Cs3SO4Br in #215 by r2SCAN meta-GGA (remark: without LO-TO splitting) => highest zone-center phonon 1044 cm-1
Ra3SrS4 in #65 by DFT (PBEsol) => transverse speed of sound in a polycrystal 2.090 km/s, elastic Debye temperature 216.3 K
CsRbAu2Te2Se4 in #5, -0.5% uniaxial strain along [100] by HSE06 hybrid DFT => calculated smallest direct gap 2.032 eV
BeZnGe2As4 in I-4, +1% uniaxial strain along [110], other dimensions held by r2SCAN+D3(BJ) => calculated band gap 0.8 eV
L21 Co2FeAl by DFT (PBEsol) => density of states within about 0.2 eV of the Fermi level 0.280 states/eV per atom, mean Fermi velocity 6.003 10⁵ m/s, spin polarisation near the Fermi level 54.75 %, largest spin moment on one atom 2.729 μB [measured: CoFe0.5Al0.5 (Pm-3m): ordered moment = 2.68 μB (film, 10 nm, for Fe, 300 K, XMCD sum rules)]
CoSnCl4F2 in #2 by HSEsol => largest spin moment on one atom 2.661 μB, energy of mixing from CoSnF6 and CoSnCl6 in the R-3 structure 32.24 meV/atom
Ba2CaSb2 in #164 by PET-MAD-S 1.6 (machine-learned potential) => lowest optical phonon at the zone centre (negative if imaginary) 59.28 cm⁻¹
PtGeS2Se in #12 by DD-RSH-CAM => calculated band gap 2.1 eV
monoclinic Y2O3 in C2/m, +0.75% uniaxial strain along [100] by r2SCAN meta-GGA (remark: without LO-TO splitting) => highest zone-center phonon 609 cm-1 [measured: unstrained Y2O3 (Ia-3): highest zone-centre phonon = 592 cm⁻¹ (powder, Raman)]
Cs2WO2S2 in #15, -0.75% biaxial strain in the (001) plane by r2SCAN meta-GGA => energy relative to the unstrained cell 0.325 meV/atom, mean in-plane stress, positive in tension -0.239 GPa
AuCrSe2 in #160 by HSE12s => electron effective mass 0.33 m_e
MgHgZn2S4 in R3m, +1.2% biaxial strain in the (0001) plane by r2SCAN meta-GGA => volume 22 Å³/atom